DFT results

formula  symmetry  case  method  remark  result  observed
hexagonal GeSe  No. 186  -  revTPSS  -  calculated minimum vertical band gap 1.224 eV  GeSe (orthorhombic layered, Pnma): smallest direct gap 1.21 eV (300 K, photoreflectance)
HfSn3S8  P2/m  -  vdW-DF  doubtful: the gap is so narrow that the bands may be crossed or inverted  calculated minimum vertical band gap 0.780 eV  -
orthorhombic ordered Ge₀.₅Si₀.₅O₂  No. 65  uniaxially strained by +1% along [010]  GW (G0W0@PBEsol)  -  calculated minimum vertical band gap 4.975 eV  -
trigonal Co₃Ni₄Cu₃  No. 156  under biaxial strain of -3% in the (0001) plane, other dimensions fixed  vdW-DF  -  total magnetic moment per atom 0.63 μ_B/atom  -
trigonal ZrTe₂  No. 164  under 4 GPa  PBE+D3(BJ)  -  average volume per atom 26.0 Å3/atom  -
ilmenite-type LiNbO3  R-3  -  r2SCAN  -  calculated bandgap energy 4.41 eV  LiNbO3 (R3c): band gap 4.0 eV (approximate value)
rhombohedral YAlPAs  No. 160  lattice fixed to that of InAlPAs  PET-OMat-S (machine-learned potential)  without LO-TO splitting  highest phonon wavenumber at q = 0 (without LO–TO splitting) 362 cm-1  -
monoclinic SnGeSi₂O₈  No. 10  (001) biaxial strain, ε = +1.5%  PBEsol  -  longest Ge bond length in the first coordination shell 1.924 Å; (001) out-of-plane strain -1.592 %  -
fcc Au  -  -  LDA  -  bulk modulus 195 GPa  bulk modulus 167 GPa
monoclinic ordered Zn₀.₂₅Cd₀.₇₅S  No. 8  uniaxially strained by +3% along [001]  PET-OMat-S (machine-learned potential)  -  strain energy per atom 3.845 meV atom⁻¹; uniaxial tensile stress (negative in compression) 1.718 GPa  -
orthorhombic TaCrN₂  No. 25  -  r2SCAN  doubtful: it includes the strain energy of another functional's geometry  ΔH_f -0.84 eV atom⁻¹  -
CdCl2-type NiCl₂  -  under biaxial strain of -3% in the (0001) plane, other dimensions fixed  LDA  -  orientationally averaged effective hole mass (harmonic average) 1.125 mₑ; highest spin magnetic moment among all atomic sites 1.402 μ_B  unstrained NiCl2 (R-3m): ordered moment 2.11 μB (for Ni)